{"formula": "BaAg2(O2)Br2", "sg": "No. 139", "xc": "r2SCAN+rVV10", "ρ [g/cm³]": 6.23, "ΔE vs. competing phases [meV/atom]": 131, "E_coh [eV/atom]": 3.56}
{"formula": "Pb6Bi4SnTe11Se2", "sg": "No. 2", "xc": "r2SCAN meta-GGA", "magnetization M [Bohr magnetons per atom]": 0.0}
{"formula": "ScSnS3", "sg": "No. 151", "xc": "r2SCAN, without spin-orbit coupling, at 300 K", "m*_DOS,e [m_e]": 0.84, "hole density-of-states effective mass [m_e]": 0.63}
{"formula": "Al3B", "sg": "R-3m", "case": "spin-orbit: if heavy", "xc": "r2SCAN with the coupling to phonons", "Sommerfeld constant from r2SCAN with any spin-orbit coupling correction included [mJ/(mol K²)]": 3.19}
{"formula": "CaMg(O2)2", "sg": "R-3", "xc": "r2SCAN+rVV10", "computed band gap [eV]": 3.9}
{"formula": "K2Sb4S7", "sg": "No. 166", "xc": "r2SCAN meta-GGA", "ρ [g/cm³]": 3.93, "ΔE vs. competing phases [meV/atom]": 204, "E_coh [eV/atom]": 2.96, "density of states at the Fermi energy [per eV per atom]": 0.59}
{"formula": "LuGaO3", "sg": "P63cm", "xc": "r2SCAN meta-GGA", "ρ [g/cm³]": 8.24, "ΔE vs. competing phases [meV/atom]": 12, "E_coh [eV/atom]": 6.13, "experiment": "LuGaO3 (phase not stated): density 8.8 g/cm³"}
{"formula": "Y2GaSiI2", "sg": "P3m1", "xc": "r2SCAN, from the optical spectrum", "plasma frequency ω_p of the free electrons [eV]": 3.29}
{"formula": "Hf2Si", "sg": "I4/mcm", "xc": "Eliashberg theory (on r2SCAN's linear response, with PBEsol's spin-orbit correction)", "Sommerfeld constant from r2SCAN with any spin-orbit coupling correction included [mJ/(mol K²)]": 3.64, "r2SCAN superconducting critical temperature from the anisotropic Eliashberg equations with any spin–orbit coupling (SOC) correction applied [K]": 0.0, "dimensionless e-ph coupling constant": 0.25, "T_c (isotropic Migdal–Eliashberg) [K]": 0.0, "product λ⟨ω²⟩ of EPC constant and mean square phonon frequency in r2SCAN, with any SOC correction [meV²]": 105, "Allen-Dynes logarithmic average frequency ω_ln (r2SCAN, any SOC correction included) [meV]": 16.7}
{"formula": "lithiowodginite (LiTa3O8)", "xc": "HSE06 hybrid DFT", "a-axis lattice thermal conductivity at 300 K (BTE, HSE06) [W/m-K]": 2.47, "κ_L along b at 300 K (BTE, HSE06) [W/m-K]": 2.45, "c-axis lattice thermal conductivity at 300 K from the Boltzmann transport equation with HSE06 [W/m-K]": 3.35, "HSE06 BTE mean free path Λ_50 at 50% thermal conductivity accumulation at 300 K [nm]": 16.8, "mean phonon thermal conductivity κ_ph at 300 K for isotopically pure material (Boltzmann transport, HSE06) [W/m-K]": 2.76, "4-phonon scattering normalised by total scattering for heat-transporting modes at 300 K (phonon Boltzmann equation, HSE06 hybrid DFT) [%]": 11.4}
{"formula": "Mn2GaGe2N5", "sg": "C222", "xc": "r2SCAN meta-GGA", "shear modulus of elasticity [GPa]": 85, "modulus of elasticity in tension [GPa]": 220}
{"formula": "Lu3SiSe2", "sg": "No. 164", "case": "spin-orbit: if heavy", "xc": "Ziman's formula (on r2SCAN's electron-phonon coupling, with PBEsol's spin-orbit correction)", "temperature coefficient of the phonon-limited resistivity at 300 K (r2SCAN, with any spin-orbit correction) [% per K]": 0.352}
{"formula": "BeAlSiO3N", "sg": "No. 148", "case": "temperature: 300, grain: 20", "xc": "Boltzmann equation in PET-MAD, on a structure that the potential relaxed and DFT didn't", "MLIP-BTE ⟨κ_lat⟩ at 300 K [W/m-K]": 28.87, "highest principal lattice thermal conductivity at 300 K from the Peierls–Boltzmann equation with a machine-learned force field [W/m-K]": 38.06, "MLIP-BTE phonon thermal conductivity at 300 K, minimised over all directions [W/m-K]": 24.27, "κ_L anisotropy (max/min) at 300 K from the phonon BTE with an ML potential": 1.57, "orientation-averaged phonon thermal conductivity at 300 K excluding phonon-isotope scattering (BTE with MLIP force constants) [W/m-K]": 28.97, "mean relative phonon linewidth at 300 K (BTE, machine-learning potential) [%]": 0.50}
{"formula": "La5Mg2N6", "sg": "No. 194", "xc": "r2SCAN meta-GGA", "volume [A^3/atom]": 17}
{"formula": "Sr2BeSi2O7", "sg": "P-421m", "xc": "r2SCAN meta-GGA", "bulk modulus B [GPa]": 113}
{"formula": "MnFeSi4", "sg": "No. 123", "xc": "r2SCAN meta-GGA", "remark": "the magnetic order is undecided", "max. atomic moment [μ_B]": 0.74, "magnetic polarization J [T]": 0.14, "abs((N_↑ − N_↓)/(N_↑ + N_↓)) at E_F [%]": 37, "magnetic energy difference ΔE = E_other − E_FM (lowest-energy other order) [meV per magnetic atom]": 3}
{"formula": "PbTa2O6", "sg": "No. 6", "xc": "HSE06 hybrid DFT", "computed band gap [eV]": 4.2}
{"formula": "Cu", "sg": "Fm-3m", "xc": "r2SCAN meta-GGA", "shear modulus of elasticity [GPa]": 58, "modulus of elasticity in tension [GPa]": 155, "experiment": "shear modulus 45 GPa (291 K), Young's modulus 123 GPa (fcc)"}
{"formula": "Li2SrGeS4", "sg": "I-42m", "xc": "HSE06 hybrid DFT", "volume [A^3/atom]": 21, "experiment": "volume 20.73 Å³/atom (293 K, diffraction)"}
{"formula": "Sm6TaO12", "sg": "R-3", "xc": "r2SCAN meta-GGA", "remark": "4f moments left out", "max. atomic moment [μ_B]": 0.42}
{"formula": "stannite Cu2ZnSiTe4", "sg": "No. 121", "case": "temperature: 600, bands: hse06, carriers: holes, doping: 19", "xc": "AMSET without the carriers' screening of phonons (r2SCAN's bands fitted to HSE06's, with spin-orbit coupling)", "μ_h (AMSET, 600 K) [cm2/V·s]": 116, "second-best-axis μ_p at 600 K computed with AMSET [cm2/V·s]": 112, "Fröhlich scattering fraction for holes in the impurity-free crystal at 600 K [%]": 90, "inverse hole lifetime due to polar phonons in the impurity-free crystal at 600 K [per ps]": 30.3, "AMSET carrier mobility at a p-type doping level of 10¹⁹ cm⁻³ and T = 600 K [cm2/V·s]": 83, "AMSET electrical conductivity at 600 K for a hole concentration of 10¹⁹ cm⁻³ [S/cm]": 133}
{"formula": "InGa3N4", "sg": "No. 115", "xc": "r2SCAN meta-GGA", "magnetization M [Bohr magnetons per atom]": 0.0}
{"formula": "Sr2InSbO6", "sg": "P21/c", "xc": "HSE06 hybrid DFT", "volume [A^3/atom]": 13}
{"formula": "AlTi4Si2N8", "sg": "No. 166", "xc": "r2SCAN meta-GGA", "ΔH_f [eV/atom]": -1.6}